First-principles data

| compound | space group | case | functional | remark | computed electronic band gap [eV] | experiment |
|---|---|---|---|---|---|---|
| CoCuAl2 | No. 123 | - | LAK | - | 0.00 | - |
| Ba2IrAgC | No. 123 | - | HSE06 | - | 0.00 | - |
| ordered SnS1.5Se0.5 | No. 164 | - | rVV10 | - | 0.77 | - |
| gallium(II) selenide (GaSe) | No. 194 | fixed GaS cell | evGW0@r2SCAN | - | 1.89 | unstrained GaSe (P63/mmc): band gap = 2.0 eV |
| Cr3Si | Pm-3n | - | HSE06 | - | 0.00 | band gap = 0 eV (A15, metallic, no gap) |
| ZrNbTi2N4 | No. 25 | - | SCAN | - | 0.00 | - |
| Cs2CdS2 | No. 72 | -1.6% biaxial strain parallel to (010) | HSE06 | - | 3.38 | - |
| KNaAg2Se2 | No. 164 | - | HSE06 | - | 0.91 | - |
| O1-nickel dioxide | No. 164 | shear strain of +1.2% between the [1-100] and [0001] directions | DSH | - | 3.22 | - |
| ScHf2NbO8 | No. 82 | - | MVS | - | 3.91 | - |
| BaSb2O4 | R-3m | - | r2SCAN+D3(BJ) | - | 2.30 | - |
| stannite Cu2CdSnS4 | I-42m | - | revPBE0 | - | 1.92 | band gap = 1.38 eV (tetragonal) |
| La6FeRuBi2 | No. 160 | - | HSEsol+SOC | - | 0.00 | - |
| AlP | P42/mnm | - | HSE06 | - | 2.52 | AlP (zincblende, F-43m): band gap = 2.45 eV (298 K, indirect) |
| KNaBa2Br6 | No. 146 | -1.5% biaxial strain parallel to (0001) | evGW@r2SCAN | - | 7.69 | - |
| AuInTe2 | No. 1 | - | CAM-B3LYP | doubtful: the step to a band edge, which was taken from another method's bands, may not hold here | 3.26 | - |